DFT results

## monoclinic SnGeC3Si7 (Cm)
DFT-PBEsol results
ρ_calc: 3.876 g/cc
average nearest-neighbor distance ⟨d_NN⟩: 2.042 angstrom
unit cell dimension a: 13.63 angstrom
b-axis length: 3.316 angstrom
length of lattice vector c: 8.333 angstrom
lattice parameter β (conventional cell): 105.3 degrees

## Cr (Pm-3n), (001) surface, 8.4 Å film
DFT-r2SCAN results
near-Fermi-level density of states (DOS, window half-width ≈ 0.2 eV): 1.201 states/eV per atom

## tetragonal Y2NBi (P4/nmm)
MACE-MPA-0 (machine-learned potential) results
E_f: -1.30 eV per atom

## rhombohedral Ga3Ni4Mg (R-3m), silicon dopant on a gallium site (8-fold site), 1 out of 12
DFT-r2SCAN results
near-Fermi-level density of states (DOS, window half-width ≈ 0.4 eV): 0.441 states/eV per atom

## WZ InP
DFT-r2SCAN results
unit cell dimension a: 4.168 angstrom
length of lattice vector c: 6.845 angstrom
experimental value: InP (P63mc): a = 4.142, c = 6.801 Å (nanostructure, X-ray diffraction)

## tetragonal AlIn3Y12 (P4/mmm)
DFT-r2SCAN results
unit cell dimension a: 4.842 angstrom
length of lattice vector c: 19.38 angstrom

## B20 NiSi (P213), Sn substituting for Si, 6.25% Sn
vdW-DF3-opt2 results
near-Fermi-level density of states (DOS, window half-width ≈ 0.4 eV): 0.370 states/eV per atom

## monoclinic SnPb5Se5S (Pm)
DFT-PBEsol results
excess enthalpy over a mechanical mixture of P2/m Pb5SnS6 and P2/m Pb5SnSe6: 3.915 meV/atom

## trigonal Al3CoRhRu (P3m1)
DFT-PBEsol results
near-Fermi-level density of states (DOS, window half-width ≈ 0.2 eV): 0.244 states/eV per atom
Hill shear modulus: 124.6 GPa
polycrystalline Young's modulus (Hill): 311.9 GPa
elastic stiffness coefficient c11: 377.9 GPa
elastic stiffness coefficient c12: 125.6 GPa
elastic stiffness coefficient c13: 121.0 GPa

## m-ZrO2, tin dopant on a zirconium site, 1 out of 8
DFT-HSE06 results
calculated widest band gap in the vicinity of the Fermi level: 5.112 eV
calculated occupied-unoccupied gap: 5.112 eV
experimental value: undoped ZrO2 (P21/c): band gap = 5.3 eV

## monoclinic Ti2K2O5 (C2/m), (010) slab, 5.7 Å thick film
DFT-HSE06 results
surface formation energy: 0.61 J m-2

## CsRbLiSb (P21/m)
DFT-HSE06 results
calculated band-gap energy: 1.49 eV